PBEsol run on SiC: 4H-SiC with 2 Al, 1 C and 1 N added, and 2 Si removed, in charge state −2, structure c57849 finished: energy relative to the starting structure = -1.12 eV
LDA against the same structure run on cubic BaTiO₃, compare: structure finished: ΔE (LDA) relative to the lower-lying structure reported for this attempt = 2 meV atom⁻¹
DFT (r2SCAN) run on W2CO2 in P3m1 finished: mean atomic volume = 11.4 A^3/atom
DFT (PBEsol) run on GaIn3P4 on GaAs at −0.9% strain, cation first finished: magnitude of the barrier strain = 2.76 %
DFT (r2SCAN) run on Pd₆Si₂P in P6̄2m, no. 189 finished: mass per unit volume = 9.48 g/cm^3, formation energy with respect to competing phases = 22 meV atom⁻¹, energy of cohesion = 4.76 eV per atom, density of states at the Fermi energy = 0.16 per eV per atom
DFT (r2SCAN) run on Zr₃Nb₂Ga₄ in P6₃/mcm, no. 193 finished: total magnetic moment per atom = 0.00 μB/atom
DFT (PBE) run on B2 LuRh(110) finished: workfunction = 3.79 eV
DFT (PBEsol) run on ThRu₂SiP in I4mm, no. 107 finished: total magnetic moment per atom = 0.00 μB/atom
r2SCAN+rVV10 run on TiSi₂N₄(0001) in P6₃/mmc, no. 194 finished: surface energy per unit area = 0.22 J/m2
r2SCAN+rVV10 run on CsNbB2O6 in Pmn21, (010) surface finished: surface energy per unit area = 0.52 J/m2
DFT (r2SCAN) run on Pd₅B₂ in C2/c, no. 15 finished: mean atomic volume = 12.4 A^3/atom; vs measured: volume = 12.26 Å³/atom (diffraction)
DFT (r2SCAN) run on SrNbF₇ in P312, no. 149 finished: total magnetic moment per atom = 0.00 μB/atom